With HSE, we obtain for Bi2SO5 in #1 a mean atomic volume of 15 Å^3/atom.
Calculations on Mg4La2PtZn in #38 with r²SCAN+SOC yield a mean atomic volume of 24 Å^3/atom.
With MACE-MPA-0 (machine-learned potential), we obtain for Pt4Cu3Sn in I4/mmm a mean atomic volume of 15 Å^3/atom.
Calculations on Ag5Al3 in P3m1 with r²SCAN yield a mean atomic volume of 17 Å^3/atom.
Calculations on SrCd5P4 in #164 with r²SCAN yield a mean atomic volume of 23 Å^3/atom.
With PET-OMat-S (machine-learned potential), we obtain for NbCo4Ag5 in P4/mmm a mean atomic volume of 15 Å^3/atom.
Calculations on EuNiGa6 in #123 with GGA-PBEsol yield a mean atomic volume of 17 Å^3/atom.
With vdW-DF-C09, we obtain for HgZnSSe in #186 a mean atomic volume of 24 Å^3/atom.
With MACE-MPA-0 (machine-learned potential), we obtain for Co2Ni3Cu2Al7 in #38 (biaxial ε∥ = -1%, (010) plane) a mean atomic volume of 12 Å^3/atom.
Calculations on MgCuSb2 in #129 with PET-OMat-S (machine-learned potential) yield a mean atomic volume of 22 Å^3/atom.
With GGA-PBEsol, we obtain for K4Cu2AsSb in Amm2 (-2% uniaxial strain along [100]) a mean atomic volume of 29 Å^3/atom.
Calculations on NaCdI3 in #148 (biaxial ε∥ = +2%, (0001) plane) with PET-OMat-S (machine-learned potential) yield a mean atomic volume of 39 Å^3/atom.
Calculations on Y5O7 in #12 (+1.5% uniaxial deformation along [010]) with r²SCAN yield a mean atomic volume of 14 Å^3/atom.
With HISS, we obtain for scandium monotelluride in #194 a mean atomic volume of 25 Å^3/atom. When it is measured, the volume is 24.71 Å³/atom (293 K, diffraction).
Calculations on Fe2Ni9As in #123 (at a pressure of 5 GPa) with r²SCAN yield a mean atomic volume of 11 Å^3/atom.
With HSE, we obtain for KCuBi2O2Se2 in P-4m2 a mean atomic volume of 20 Å^3/atom.
With r²SCAN, we obtain for cubic Laves phase ZrMo2 a mean atomic volume of 18 Å^3/atom. Experiment gives ZrMo2 (Fd-3m) a volume of 18.36 Å³/atom (diffraction).
With HSE06+D3, we obtain for Ga7AlTeSe7 in P3m1 (+1% uniaxial strain along [1-100]) a mean atomic volume of 26 Å^3/atom.
With GGA-PBEsol, we obtain for TiMoCo3Pt3 in #115 (biaxial ε∥ = -2.25%, (001) plane) a mean atomic volume of 13 Å^3/atom.
Calculations on Y2C3N6 in R-3c (+2.4% biaxial strain in the (0001) plane) with GGA-PBEsol yield a mean atomic volume of 17 Å^3/atom.
Calculations on A15 V3Rh with OFR2 yield a mean atomic volume of 13 Å^3/atom. Measurements on it find a volume of 13.54 Å³/atom (diffraction).
Calculations on ScCo2Ga2 in #139 with GGA-PBEsol yield a mean atomic volume of 15 Å^3/atom.
Calculations on Ca4SnTe5 in #139 with PET-MAD-S 1.6 (machine-learned potential) yield a mean atomic volume of 33 Å^3/atom.
Calculations on Ag2BiSbO4 in #5 with DFT-LDA (remark: doubtful: it relaxed to a cell whose proportions differ from the given one's by over 8%) yield a mean atomic volume of 16 Å^3/atom.
With GGA-PBEsol, we obtain for V3Co in Pm-3n a mean atomic volume of 12 Å^3/atom.
With TM, we obtain for Ni6SiSb in #123 a mean atomic volume of 11 Å^3/atom.
Calculations on CoNi3Si8 in #65 (biaxial ε∥ = +1.5%, (010) plane) with GFN1-xTB (tight binding) yield a mean atomic volume of 15 Å^3/atom.
Calculations on Zr2Au2C in R-3m with GGA-PBEsol yield a mean atomic volume of 17 Å^3/atom.
Calculations on Cd4SSe3 in #65 with SOGGA yield a mean atomic volume of 21 Å^3/atom.
With r²SCAN+D3(BJ), we obtain for Hf2PtSe3Te3 in #8 a mean atomic volume of 27 Å^3/atom.
With r²SCAN, we obtain for In2Al5P6As in R3m a mean atomic volume of 22 Å^3/atom.
Calculations on YLi2Ga2 in #139 with r²SCAN yield a mean atomic volume of 18 Å^3/atom.